1. sodium phosphorodithioate (space group No. 29): r²SCAN+rVV10 calculated smallest direct band-gap energy E$_g$,dir 4.12 eV
2. AlBeB$_2$ (space group No. 63): r²SCAN+rVV10 density ρ 2.89 g/cc, cohesive energy per atom 5.05 eV/atom, density of states at the Fermi level 0.165 per eV per atom
3. MgBeAlCl7 (space group R3): r²SCAN+rVV10 density ρ 1.79 g/cc, decomposition energy (negative if stable) 74 meV per atom, cohesive energy per atom 3.71 eV/atom
4. alpha-germanium(II) selenide (space group No. 62): r²SCAN with independent particles and HSE06's gap photovoltaic efficiency limit for an absorber thickness of 100 nm 14.7 %
5. Ga$_2$Tc$_3$Zr (space group No. 164): DFT (r2SCAN) calculated bandgap energy 0.00 eV
6. BiLiSe$_2$ (space group No. 166): r²SCAN+rVV10 net spin moment 0.00 μB/atom
7. Cs$_6$S$_3$Br$_7$ (space group No. 3): hybrid DFT (HSE06) calculated bandgap energy 3.17 eV
8. rhombohedral antimony(III) selenide (space group No. 166): optB86b-vdW V/N 27.0 Å^3/atom; vs expt.: Sb2Se3 (Pnma): volume 27.09 Å³/atom (diffraction)
9. WSr$_3$N$_4$ (space group No. 114): an independent-particle absorption spectrum (r²SCAN, shifted to HSE06's gap) Δn(589 nm) 0.058, 589 nm refractive index 2.43, calculated optical absorption edge minus bandgap 0.18 eV
10. TiHf$_2$N (space group No. 38): PBEsol, at 300 K with vibrations PBEsol volume at 300 K including vibrational effects 15.83 Å^3/atom
11. AgSCN (space group P63mc): HSE06, on the structure from r²SCAN optical dielectric constant ε$_∞$ calculated with HSE06 3.15
12. TaIn$_3$Te$_4$ (space group No. 217): r²SCAN with independent particles and HSE06's gap photovoltaic efficiency limit for an absorber thickness of 50 nm 17.1 %
13. calcium metatantalate (space group No. 162): hybrid DFT (HSE06) electronic part of the relative permittivity (ε$_{el}$) 3.70, lowest Γ-point optical vibrational wavenumber 23 cm-1, highest Γ-point phonon frequency including LO–TO splitting 778 cm-1, static birefringence Δn(0) 1.91, lowest IR-active phonon frequency 174 cm-1
14. Be$_2$Tc (space group No. 227): isotropic Eliashberg theory in r²SCAN isotropic Eliashberg T$_c$ (r2SCAN) 1.8 K
15. FeSbTe (space group No. 14): DFT (r2SCAN) V/N 20.5 Å^3/atom
16. Ge$_2$TeI$_2$ (space group No. 166): r²SCAN+rVV10 decomposition energy (negative if stable) 34 meV per atom
17. H-phase AlTi$_2$C: DFT (r2SCAN) root-mean-square Fermi speed ⟨v_F²⟩^(1/2) 5.18 10⁵ m/s, middle plasma frequency divided by the lowest 2.0
18. Ga3AsO6 (space group Pm): hybrid DFT (HSE06) calculated smallest direct band-gap energy E$_g$,dir 4.34 eV
19. GaCa$_2$SiC$_6$ (space group No. 160): DFT (r2SCAN) E$_f$ -0.24 eV/atom
20. TcSb (space group P213): DFT (r2SCAN) net spin moment 0.00 μB/atom
21. IrThC (space group No. 131): DFT (r2SCAN) V/N 18.3 Å^3/atom
22. PbCdYb (space group No. 189): DFT (r2SCAN) V/N 27.1 Å^3/atom
23. LaYPd2Si6 (space group P4mm), element: Pd: r²SCAN, with a core hole mean Pd 3d5/2 core-level binding energy from core-hole calculations 337.80 eV, maximum Pd 3d5/2 BE difference between sites 0.20 eV
24. AuNaBr$_4$ (space group No. 140): r²SCAN+rVV10 calculated bandgap energy 0.92 eV
25. thallium antimony disulfide (space group No. 11): r²SCAN+rVV10 E$_f$ -0.40 eV/atom
26. Ga$_4$Sb$_2$O$_9$ (space group No. 165): DFT (r2SCAN) V/N 13.7 Å^3/atom
27. GaAlSe3 (space group Cc): r²SCAN+rVV10 effective hole mass m$_h$* along the direction of largest mass 5.12 m0, splitting between the top two valence bands at the VBM 0.78 eV, closest approach in energy of the next band to the lowest conduction band in the vicinity of the CBM 0.27 eV, minimum VB1–VB2 splitting over states near the VBM 0.40 eV
28. K3VO3S (space group P21/m): the Bethe-Salpeter equation (on r²SCAN's bands, from G0W0's gap) calculated excitation energy of the lowest bright exciton (using the G0W0 quasiparticle gap) 3.97 eV
29. RbZnSF (space group P63mc): DFT (r2SCAN) density ρ 3.82 g/cc, decomposition energy (negative if stable) 38 meV per atom, cohesive energy per atom 3.40 eV/atom
30. lanthanum monogermanide (space group No. 63): r²SCAN+rVV10 density ρ 6.58 g/cc, decomposition energy (negative if stable) 16 meV per atom, density of states at the Fermi level 0.65 per eV per atom
31. Pd$_5$Cu$_2$Cs$_4$Se$_8$ (space group No. 65): a learned potential, on a structure that the potential relaxed and DFT didn't mean atomic volume of the structure optimised with a machine-learned potential and not with DFT 27.66 Å^3/atom, formation energy from a machine-learning potential on its own relaxed structure without DFT relaxation -0.748 eV/atom, ML-potential decomposition energy (negative if stable, structure relaxed by the potential and not by DFT) 56 meV per atom
32. HgLi$_2$I$_4$ (space group No. 115): hybrid DFT (HSE06) calculated bandgap energy 2.73 eV